Q: What does r²SCAN give for KAg<sub>2</sub>PCl<sub>6</sub> in R3 (+1% equibiaxial strain in (0001))?
A: The calculated lowest direct bandgap is 2.925 eV.

Q: What does PBEsol give for Nb<sub>4</sub>CdC<sub>2</sub>As in P-6m2?
A: The volume per atom is 14.8 Å³ per atom.

Task: estimate the MS-PBEl result for Cs<sub>2</sub>H<sub>2</sub>Te in C2/c (-1% equibiaxial strain in (010)) (remark: doubtful).
Answer: hole eff. mass (directional harmonic avg.) 2.559 m₀

Q: What does PBEsol give for Nb<sub>3</sub>WSi<sub>2</sub>C<sub>6</sub> in P3m1 (strained +1.5% in shear between [11-20] and [0001]) (remark: doubtful: the average over energy may be far from the value at the Fermi level itself, and can even change the other way)?
A: The near-Fermi-level density of states (DOS, window half-width ≈ 0.4 eV) is 0.445 states/eV per atom.

Task: estimate the r²SCAN result for CuZr in Cm (uniaxial strain ε = -3% along [001]).
Answer: volume per atom 17.3 Å³ per atom

Task: estimate the PBEsol result for Rb<sub>4</sub>TaNb<sub>3</sub>N<sub>8</sub> in P-4 (at the lattice parameters of K<sub>4</sub>TaNb<sub>3</sub>N<sub>8</sub>).
Answer: strong-absorption edge at α = 10 × 10⁴ cm⁻¹ 2.574 eV, reflectivity R(λ = 589 nm) 26.34 %, real part of the complex refractive index at 589 nm 3.108, extinction coefficient at 589 nm 0.000, real part of the complex refractive index at 193 nm 2.045 and extinction coefficient at 193 nm 1.394

Q: What does PBEsol give for Ta<sub>3</sub>Cu<sub>2</sub> in I4/mmm?
A: The volume per atom is 15.3 Å³ per atom.

Q: What does vdW-DF3-opt1 give for Pd<sub>3</sub>Cu<sub>7</sub> in C2/m?
A: The near-Fermi-level density of states (DOS, window half-width ≈ 0.2 eV) is 0.326 states/eV per atom.

In the lab, LiCrO2 (R-3m) shows an ordered moment of 2.68 μB (for Cr, neutron diffraction).
Task: estimate the PBEsol+U result for layered LiCrO<sub>2</sub> (FM ordering).
Answer: maximum site-projected spin moment 3.005 Bohr magnetons

Q: What does HSE06 give for ZnAl<sub>4</sub>Sb<sub>4</sub>Te in R3m (remark: doubtful: it includes the strain energy of another functional's geometry)?
A: The formation energy from the elements is -0.34 eV atom⁻¹.

Q: What does LDA give for AtIBr<sub>2</sub> in Cmc2<sub>1</sub>?
A: The formation energy from the elements is -0.44 eV atom⁻¹.

Task: estimate the PBEsol result for TaAu5 in P4/mmm (+1.5% uniaxial strain along [100]).
Answer: near-Fermi-level density of states (DOS, window half-width ≈ 0.2 eV) 0.443 states/eV per atom, energy difference ΔE with respect to the unstrained lattice 1.247 meV per atom and applied uniaxial stress (σ > 0 for tension) 1.568 GPa

Task: estimate the r²SCAN result for LuTaO<sub>4</sub> in Cmc2<sub>1</sub> (uniaxial strain ε = +1% along [001]).
Answer: calculated lowest direct bandgap 4.292 eV

Task: estimate the HSE06 result for CdC<sub>2</sub>N<sub>2</sub>S<sub>2</sub> in C2/c (remark: doubtful).
Answer: effective mass of electrons 1.40 m₀

Task: estimate the PBEsol result for Co<sub>2</sub>PtNi in P4/mmm.
Answer: total magnetic moment per atom 1.15 Bohr magnetons per atom

Q: What does PET-MAD-S 1.6 (machine-learned potential) give for In<sub>5</sub>AsAlP<sub>7</sub> in R3m?
A: The C<sub>44</sub> is 27.59 GPa, the Poisson's ratio (Voigt–Reuss–Hill average) is 0.312, the longitudinal sound velocity v<sub>l</sub> (polycrystalline) is 4.857 km s⁻¹, the polycrystalline transverse sound velocity is 2.537 km s⁻¹ and the elastic Debye temperature θ<sub>D</sub> is 291.2 K.

Task: estimate the MACE-MPA-0 (machine-learned potential) result for Mn<sub>3</sub>Sb in Cmcm.
Answer: formation energy from the elements 0.04 eV atom⁻¹

Q: What does HSE06 give for Zr<sub>2</sub>Nb<sub>3</sub>CrN<sub>6</sub> in P3m1 (AFM stacking of FM (0001) layers)?
A: The total magnetic moment per atom is 0.00 Bohr magnetons per atom.

Task: estimate the HSE06 result for CsNaOsO<sub>4</sub> in I-4 (uniaxial strain ε = +1% along [001]).
Answer: calculated lowest direct bandgap 2.463 eV, energy difference ΔE with respect to the unstrained lattice 0.352 meV per atom and applied uniaxial stress (σ > 0 for tension) 0.178 GPa

Task: estimate the PBEsol result for PtRu in R-3m.
Answer: B<sub>0</sub> 320 GPa

Task: estimate the PET-OMat-S (machine-learned potential) result for MgZn<sub>2</sub>Hg<sub>2</sub>Te<sub>5</sub> in Imm2.
Answer: B<sub>0</sub> 37 GPa

Q: What does PBEsol give for Sn2Zn2SeTe3 in I4/mmm?
A: The volume per atom is 25.9 Å³ per atom.

Q: What does r2SCAN-L give for RuAgCo in Pmm2?
A: The reflectivity R(λ = 589 nm) is 69.18 %, the real part of the complex refractive index at 589 nm is 3.058, the extinction coefficient at 589 nm is 4.819, the real part of the complex refractive index at 193 nm is 0.987 and the extinction coefficient at 193 nm is 1.863.

Task: estimate the r²SCAN result for Sn3SeTe2 in P-3m1 (+1% uniaxial strain along [0001]).
Answer: calculated E<sub>gap</sub> 0.00 eV

Task: estimate the PBEsol result for GdCuIn in P-62m.
Answer: volume per atom 20.7 Å³ per atom

Q: What does r²SCAN give for SmLa2O4Cl in P4/mmm?
A: The formation energy from the elements is -3.44 eV atom⁻¹.

Task: estimate the LDA result for PtAl in P63/mmc.
Answer: volume per atom 16.2 Å³ per atom

Q: What does rev-vdW-DF2 give for AgGaP<sub>2</sub>Se<sub>6</sub> in P-31c (+0.5% equibiaxial strain in (0001)) (remark: doubtful)?
A: The hole eff. mass (directional harmonic avg.) is 1.019 m₀.

Task: estimate the PBEsol+DMFT result for MnFeSn in Pnma.
Answer: maximum PM-phase persistent d-shell moment 2.890 Bohr magnetons and largest instantaneous d-shell magnetic moment 3.196 Bohr magnetons

Q: What does PBEsol give for CrPt2Al4 in R-3m?
A: The elastic Debye temperature θ<sub>D</sub> is 420.7 K.

Task: estimate the SOGGA result for Mg<sub>4</sub>AuCu<sub>2</sub>Ga in R-3m.
Answer: formation energy from the elements -0.20 eV atom⁻¹

Task: estimate the HSE06 result for Ga<sub>2</sub>Al<sub>4</sub>P<sub>3</sub>Sb<sub>3</sub> in P-4m2 (-1.2% equibiaxial strain in (001)).
Answer: out-of-plane strain normal to (001) 1.097 %